MgZn3O4 [Cm] by GW (G0W0@PBE) → calculated energy band gap 2.72 eV [observed: Mg0.25Zn0.75O (alloy, wurtzite, P63mc): band gap 3.8 eV (film, 300 K, optical absorption)]
TaNi5 [F-43m] by PBEsol → ΔH_f -0.26 eV per atom
NbCo2Sn [Fm-3m] by PBEsol+SOC → density of states within about 0.2 eV of the Fermi energy 1.277 states/eV per atom, maximum atom-resolved spin moment 0.852 μB, maximum absolute m_orb over all atomic sites 0.050 μB
Sc6MgZnO2 [Fm-3m], biaxial ε_∥ = -0.8%, (110) plane by HSEsol → atomic volume 16.5 Å3/atom
Pt2Pd3Si4 [P3m1], P = 10 GPa by HISS → calculated energy band gap 0.00 eV
C6Br4O6Ru2 [C2/m], shear strain of +2.4% between the [100] and [010] directions by r²SCAN+D3(BJ) (remark: doubtful) → conduction-band effective mass 3.26 m_e
Sr4P2ClI [R-3m], cell parameters taken from Ca4P2ClI by r2SCAN → calculated E_g^dir 1.450 eV
AtBr2Cl [Cmc21] by TASK → m_h* (harmonic average over directions) 1.696 m_e